Q: What does rVV10 give for GeSc2Te4 (space group R-3m)?
A: The calculated smallest valence-to-conduction band gap at the same k-point is 1.039 eV.

Task: estimate the r2SCAN+D3(BJ) result for SnBa2S4 (space group Ama2).
Answer: calculated smallest valence-to-conduction band gap at the same k-point 3.011 eV

Q: What does AK13 give for ZnMg3Se4 (space group I-42m)?
A: The calculated smallest valence-to-conduction band gap at the same k-point is 4.275 eV.

Task: estimate the revTPSS result for Be2Cd2S3Se (space group Amm2) (at 10 gigapascals).
Answer: calculated smallest valence-to-conduction band gap at the same k-point 1.783 eV

Task: estimate the DFT-HSE06 result for SrCsCl3 (space group P4/mbm).
Answer: calculated smallest valence-to-conduction band gap at the same k-point 6.714 eV

Q: What does B3LYP+SOC give for Nb2LuK3O8 (space group P-3m1)?
A: The calculated smallest valence-to-conduction band gap at the same k-point is 6.316 eV.

Q: What does DFT-HSE06 give for AlYO3 (space group P3m1) (-1% (0001) biaxial strain)?
A: The calculated smallest valence-to-conduction band gap at the same k-point is 4.789 eV.

Q: What does DFT-PBEsol give for InPtZrLi (space group F-43m) ((001)-plane biaxial strain: +2%, cell clamped out of plane)?
A: The calculated smallest valence-to-conduction band gap at the same k-point is 1.503 eV.

Task: estimate the DFT-PBEsol result for Al6P5As (space group P-4m2) (under uniaxial strain of -0.8% in the [001] direction).
Answer: calculated smallest valence-to-conduction band gap at the same k-point 1.334 eV

Task: estimate the r2SCAN+D4 result for ZnSiN2 (space group R3m) (at 6 GPa).
Answer: calculated smallest valence-to-conduction band gap at the same k-point 1.332 eV

Task: estimate the DFT-HSE06 result for Ge2SiN4 (space group Imma).
Answer: calculated smallest valence-to-conduction band gap at the same k-point 3.718 eV

Q: What does SOGGA11-X give for Al2Se5 (space group I4/m) (under uniaxial strain of -2% in the [100] direction)?
A: The calculated smallest valence-to-conduction band gap at the same k-point is 4.072 eV.

Q: What does rev-vdW-DF2 give for CdPb4STe4 (space group R3m) (shear strain of +3.6% between the [11-20] and [1-100] directions)?
A: The calculated smallest valence-to-conduction band gap at the same k-point is 0.622 eV.

Task: estimate the DFT-PBEsol result for InAlSb2 (space group P3m1).
Answer: calculated smallest valence-to-conduction band gap at the same k-point 0.402 eV

Q: What does HISS give for RhMnTiGe (space group F-43m) (+1.6% (001) biaxial strain)?
A: The calculated smallest valence-to-conduction band gap at the same k-point is 1.942 eV, the ΔE vs. the undeformed cell is 8.983 meV atom⁻¹ and the mean in-plane stress σ_∥ (positive = tensile) is 6.813 GPa.

Task: estimate the DFT-HSE06 result for Mg2BaSb2 (space group I4/mmm) (with the lattice vectors of BaMg2Bi2).
Answer: calculated smallest valence-to-conduction band gap at the same k-point 1.367 eV

Q: What does MS2 give for ScAl4N5 (space group I-4m2)?
A: The calculated smallest valence-to-conduction band gap at the same k-point is 2.862 eV.
In experiments on Sc0.20Al0.80N (wurtzite, P63mc), the band gap is 5.4 eV (film, optical absorption).

Task: estimate the evGW@r2SCAN result for MgSiO3 (space group R32).
Answer: calculated smallest valence-to-conduction band gap at the same k-point 9.203 eV
As measured, MgSiO3 (enstatite, Pbca) has a band gap of 8.8 eV (300 K, normal-incidence specular reflectance).

Q: What does GLLB-SC give for Ga2PAs (space group P3m1) (+0.5% (0001) biaxial strain)?
A: The calculated smallest valence-to-conduction band gap at the same k-point is 1.499 eV.
As measured, GaP0.5As0.5 (alloy, F-43m) has a smallest direct gap of 2.04 eV (polycrystal, 1e+17 carriers per cm³, 300 K, electroreflectance).

Task: estimate the GFN1-xTB (tight binding) result for PtS (space group P42/m).
Answer: calculated smallest valence-to-conduction band gap at the same k-point 0.428 eV
When PtS (P42/mmc) is measured, the optical gap is 0.8 eV (300 K, direct).

Task: estimate the DD-RSH-CAM result for Tl2FBr (space group R-3m) (with the lattice vectors of Cs2FBr).
Answer: calculated smallest valence-to-conduction band gap at the same k-point 4.577 eV

Q: What does DD-RSH-CAM give for HfGeO4 (space group P21212)?
A: The calculated smallest valence-to-conduction band gap at the same k-point is 6.286 eV.

Task: estimate the DFT-HSE06 result for AgBa2N (space group R3m).
Answer: calculated smallest valence-to-conduction band gap at the same k-point 1.102 eV

Q: What does DFT-HSE06 give for zinc-blende CdS (space group F-43m) (-0.75% uniaxial strain along [111])?
A: The calculated smallest valence-to-conduction band gap at the same k-point is 2.108 eV.
Experiment gives unstrained CdS (sphalerite, F-43m) a band gap of 2.4 eV.

Q: What does DFT (LDA) give for Cu6SnWSe4S4 (space group Imm2) (+2.4% biaxial strain in the (010) plane, other dimensions held) (remark: doubtful: the gap is so narrow that the bands may be crossed or inverted)?
A: The calculated smallest valence-to-conduction band gap at the same k-point is 0.110 eV.

Q: What does TASK give for TiP2O6F2 (space group P-3m1) ((0001)-plane biaxial strain: +1.5%, cell clamped out of plane)?
A: The calculated smallest valence-to-conduction band gap at the same k-point is 3.129 eV.

Q: What does GW (G0W0@PBEsol) give for CuP2 (space group P21/c)?
A: The calculated smallest valence-to-conduction band gap at the same k-point is 1.289 eV.

Task: estimate the DFT-HSE06 result for wurtzite InP (space group P63mc) (-3% biaxial strain in the (10-10) plane).
Answer: calculated smallest valence-to-conduction band gap at the same k-point 1.579 eV
Measurements on InP (P63mc) find a band gap of 1.42 eV (nanostructure, 300 K, photoluminescence).

Task: estimate the r2SCAN50 result for SiGe3O8 (space group P-4) (+2.4% biaxial strain in the (001) plane).
Answer: calculated smallest valence-to-conduction band gap at the same k-point 10.08 eV, ΔE vs. the undeformed cell 2.440 meV atom⁻¹ and mean in-plane stress σ_∥ (positive = tensile) 1.034 GPa

Q: What does DFT-HSE06 give for GeSiC2 (space group P-4m2) ((001)-plane biaxial strain: +3%, cell clamped out of plane)?
A: The calculated smallest valence-to-conduction band gap at the same k-point is 2.565 eV.

Q: What does DFT-HSE06 give for AlNaSe2 (space group R-3m)?
A: The calculated smallest valence-to-conduction band gap at the same k-point is 2.971 eV.

Q: What does HSE12s give for AsSbSeTe2 (space group C2/m)?
A: The calculated smallest valence-to-conduction band gap at the same k-point is 0.555 eV.